First-principles data

Si6C5Ge (P3m1, no. 156) was studied in r2SCAN+rVV10, where its volume equals 12.3 Å³/atom.
Within rSCAN, GaBP2 (R3m, no. 160) (uniaxial strain ε = +0.5% along [0001]) is found to have a volume of 16.1 Å³/atom.
Within MACE-MPA-0 (machine-learned potential), RhPtPb4 (Cmme, no. 67) (uniaxial strain ε = +2% along [100]) is found to have a volume of 23.8 Å³/atom.
Ca4ZnO5 (R-3m, no. 166) was studied in SevenNet-l3i5 (machine-learned potential), where its volume equals 13.3 Å³/atom.
Within PET-OMat-S (machine-learned potential), CoNiSi2 (Pmn21, no. 31) (biaxial ε_∥ = -2%, (100) plane) is found to have a volume of 11.9 Å³/atom.
Within DFT (LDA), TaVS5 (Pm) is found to have a volume of 19.5 Å³/atom.
Within DFT (PBEsol), InGaAl4As6 (C222, no. 21) (biaxial ε_∥ = -1.2%, (001) plane) is found to have a volume of 23.4 Å³/atom.
Experimentally, unstrained TaNO (C2/m) has a volume of 13.51 Å³/atom (diffraction). TaNO (C2/m, no. 12) (biaxial ε_∥ = +2%, (001) plane) was studied in DFT (PBEsol), where its volume equals 13.7 Å³/atom.
Within PET-OMat-S (machine-learned potential), Ba3CaMn4O12 (P-3m1, no. 164) (remark: not the ground state) is found to have a volume of 13.0 Å³/atom.
Experimentally, BiI (C2/m) has a volume of 39.31 Å³/atom (diffraction). Within DFT (LDA), bismuth monoiodide (Fm-3m, no. 225) is found to have a volume of 35.4 Å³/atom.
As measured, ZnS (P63mc) has a volume of 19.81 Å³/atom (diffraction). 2H-zinc sulfide was studied in DFT (PBE), where its volume equals 20.2 Å³/atom.
CrFeBr4 (Cm, no. 8) was studied in rev-vdW-DF2, where its volume equals 25.0 Å³/atom.
Experiment gives unstrained Ta3AlC2 (P63/mmc) a volume of 13.32 Å³/atom (293 K, diffraction). Within DFT (PBE), Ta3AlC2 MAX phase (uniaxial strain ε = -1% along [1-100]) is found to have a volume of 13.3 Å³/atom.
Within DFT (PBEsol), Ni2PdIn3 (Cmmm, no. 65) (biaxial ε_∥ = +3%, (001) plane) is found to have a volume of 18.6 Å³/atom.
Within PET-OMAD-S (machine-learned potential), Sn3S2Se (Immm, no. 71) is found to have a volume of 24.5 Å³/atom.
Within PBE+U, V2SbO6 (P42nm) is found to have a volume of 11.1 Å³/atom.